Crystal, Space group, System, Theory, Cell volume per atom [A^3/atom], experimental value
RbCeSe2, R-3m, -, r2SCAN+rVV10, 32.9, "volume = 32.86 Å³/atom (153 K, diffraction)"
LiRuWO6, #60, -, r2SCAN+rVV10, 10.6, -
ilmenite NaSbO3, #148, -, PBE, 13.6, volume = 12.92 Å³/atom (diffraction)
H3PO4, #146, -, r2SCAN, 10.9, "H3PO4 (P212121): volume = 8.80 Å³/atom (293 K, diffraction)"
PdF4, #146, -, r2SCAN, 15.8, PdF4 (Fdd2): volume = 12.57 Å³/atom (diffraction)
HgO, #193, -, r2SCAN+rVV10, 19.6, HgO (Imm2): volume = 16.13 Å³/atom (diffraction)
LaBiCu2S4, #7, -, r2SCAN, 20.4, -
(N2S3)(AsF6)2, P1, -, r2SCAN+D4, 16.2, -
NaMgCl3, R-3, -, r2SCAN0, 22.6, -
Na4CuNiS4, I222, -, r2SCAN, 19.8, -
CsSr3PtI5, #47, -, rev-vdW-DF2, 44.6, -
NbMoI8, #9, -, r2SCAN+rVV10, 36.2, -
zircon-type CaCrO4, -, -, HSE06, 13.7, volume = 13.89 Å³/atom (diffraction)
BiI3, #84, -, PBE, 41.0, BiI3 (R-3): volume = 42.23 Å³/atom (diffraction)
ScCrS3, P6322, -, HSE06+D3, 18.4, -
RbOH·2H2O, #105, -, r2SCAN+rVV10, 9.2, -
LiBa2SrN, #63, -, r2SCAN+rVV10, 38.1, -
Na2CuMnF6, #14, -, r2SCAN, 12.1, -
CaEuO2, #166, -, r2SCAN+rVV10, 14.8, -
beta-SbO2, C2/c, no spin, r2SCAN, 12.9, SbO2 (C2/c): volume = 12.66 Å³/atom (diffraction)
TiHgB, #164, -, r2SCAN, 14.1, -
Rb3Mo2Br9, P63/mmc, -, r2SCAN+rVV10, 31.0, volume = 31.38 Å³/atom (diffraction)
LiNiF4, C2/m, -, r2SCAN+U, 10.1, -
K2HgMnCl6, I4/m, -, r2SCAN+U, 26.4, -